Q: What does HSEsol give for a freestanding sheet of 1T-SnSSe (3 layers thick)?
A: The calculated band gap is 1.26 eV.
Experiment gives SnSSe (alloy, P-3m1) a band gap of 1.59 eV (nanostructure, diffuse reflectance).

Q: What does PET-OMAD-S (machine-learned potential) give for orthorhombic Cu2CdSnTe2S2 (No. 42)?
A: The volume is 24.8 Å³/atom.

Task: estimate the GGA-PBEsol result for the (11-20) surface of InAlN2 (P3m1) (8.3 Å film).
Answer: ionization energy 5.39 eV

Q: What does PBE0@PBE give for rock-salt potassium hydride?
A: The calculated band gap is 5.26 eV.

Task: estimate the LDA result for a sheet of graphite (C) (P63/mmc) (1 layer) (remark: doubtful: differences from other cells or methods may come from unequal k-meshes, smearings or other settings; without LO-TO splitting).
Answer: highest zone-center phonon frequency 1609 cm-1

Task: estimate the r²SCAN result for the (010) surface of CdSb (Pbca) (8.3 Å film).
Answer: electron affinity 3.72 eV

Task: estimate the GGA-PBEsol result for the (010) surface of SnSi7 (Cmm2) (9.5 Å film, hydrogen-capped).
Answer: distance between the film's outermost nuclei other than H 8.267 Å and shortest distance between two atoms other than H 2.348 Å

Q: What does r²SCAN give for a Si_{As} center in boron subarsenide (B6As) (substituted fraction x = 1/4)?
A: The calculated widest gap near the Fermi level is 2.801 eV and the calculated gap between filled and empty levels is 0.000 eV.
In experiments on undoped B6As (R-3m), the band gap is 3.47 eV.

Q: What does GGA-PBEsol give for tetragonal ordered Si0.5Sn0.25Ge0.25 (No. 123) (remark: doubtful: it includes the strain energy of another functional's geometry)?
A: The formation energy is 0.33 eV/atom.

Q: What does MACE-MPA-0 (machine-learned potential) give for monoclinic ordered Ge0.875Si0.125 (No. 12)?
A: The volume is 22.9 Å³/atom.

Task: estimate the HSE06@PBE result for a freestanding sheet of trigonal ordered In0.5Ga0.5Se0.5Te0.5 (No. 156) (2 layers thick) (remark: doubtful).
Answer: electron affinity 4.56 eV

Task: estimate the r²SCAN result for trigonal ordered Ge0.625Si0.375 (No. 156).
Answer: calculated widest gap near the Fermi level 0.631 eV and calculated gap between filled and empty levels 0.631 eV

Task: estimate the GGA-PBE result for the rhombohedral ordered CdS0.6Se0.4 (11-20) surface (No. 160) (6.4 Å slab).
Answer: surface energy 0.33 J/m2

Q: What does GGA-PBEsol give for the trigonal ordered W0.5Mo0.5N (11-20) surface (No. 156) (4.4 Å slab)?
A: The surface energy is 1.62 J/m2.

Task: estimate the r²SCAN+D4 result for trigonal Mg2ZnO3 (No. 164).
Answer: calculated band gap 3.84 eV

Q: What does r²SCAN+D3(BJ) give for a freestanding sheet of monoclinic ordered H2Cd0.5Zn0.5O2 (No. 10) (2 layers thick)?
A: The electron affinity is 1.52 eV.

Q: What does PBE+D3(BJ) give for a freestanding sheet of rhombohedral MoSeTe (No. 160) (2 layers thick) (remark: doubtful)?
A: The ionization energy is 5.36 eV.

Q: What does r²SCAN give for the orthorhombic TaMoC2 (100) surface (No. 44) (7.4 Å slab) (remark: doubtful: it includes the strain energy of another functional's geometry)?
A: The surface energy is 3.05 J/m2.

Task: estimate the HSE06@PBE result for the cubic cesium hexabromoselenate (111) surface (No. 225) (12.3 Å slab).
Answer: electron affinity 3.93 eV

Task: estimate the PBE+D3 result for trigonal ordered SnSe0.25S1.75 (No. 156).
Answer: mean electron effective mass 0.39 m_e

Q: What does GGA-PBE give for the monoclinic ordered TiGe0.5Si1.5 (100) surface (No. 5) (4.2 Å slab)?
A: The mean distance to the nearest neighbour is 2.468 Å, the distance between the film's outermost nuclei is 2.535 Å and the shortest distance between two atoms is 2.418 Å.

Task: estimate the GGA-PBEsol result for a Sn_{Pb} center in hexagonal Li6PtPb2 (No. 189) (substituted fraction x = 1/6).
Answer: lattice constant a 7.759 Å, lattice constant c 3.133 Å and change in volume per atom -0.279 %

Task: estimate the GGA-PBE result for the hexagonal BiPd (11-20) surface (No. 194) (6.5 Å slab).
Answer: work function 4.35 eV

Task: estimate the PBE+rVV10L result for the trigonal dititanium carbide (11-20) surface (No. 166) (4.6 Å slab).
Answer: density of states within about 0.2 eV of the Fermi level 1.207 states/eV per atom

Q: What does AM05 give for the tetragonal Cd3SeTe2 (100) surface (No. 119) (4.5 Å slab) (remark: doubtful: it includes the strain energy of another functional's geometry)?
A: The surface energy is 0.23 J/m2.

Task: estimate the PBE+D3(BJ) result for Ga substituting for Sn in TiSnS4 (P3m1) (1 in 4).
Answer: lattice constant a 3.511 Å, lattice constant c 11.13 Å, mean distance from the doped site to its 6 nearest neighbours 2.460 Å and change in volume per atom -4.100 %

Task: estimate the LDA result for the tetragonal Ti2Ag (110) surface (No. 139) (8.1 Å slab).
Answer: mean distance to the nearest neighbour 2.712 Å, distance between the film's outermost nuclei 5.901 Å and shortest distance between two atoms 2.675 Å

Task: estimate the GGA-PBE result for a neutral Vac_{In} center in trigonal ordered In0.25Al0.75N (No. 156) (calculated in a cell of 32 atoms) (remark: doubtful: the moment doesn't fit the electron count, so bands are partly filled on this k-mesh).
Answer: net spin moment of the cell 2.067 μB and largest spin moment on one atom 0.369 μB

Task: estimate the r²SCAN result for the hexagonal KSnAs (10-10) surface (No. 186) (10.7 Å slab).
Answer: work function 3.07 eV

Q: What does GGA-PBEsol give for the tetragonal Li2CaSi (110) surface (No. 123) (10.0 Å slab) (remark: doubtful: it includes the strain energy of another functional's geometry)?
A: The surface energy is 0.48 J/m2.

Q: What does PBE+D3(BJ) give for tetragonal ordered SrHf0.5Zr0.5O3 (No. 123)?
A: The elastic constant C44 is 77.27 GPa and the highest zone-centre vibration of the computed cell is 822.5 cm⁻¹.

Task: estimate the r²SCAN+D3(BJ) result for the orthorhombic Mg2Cu2SnSb (100) surface (No. 31) (8.7 Å slab).
Answer: work function 4.32 eV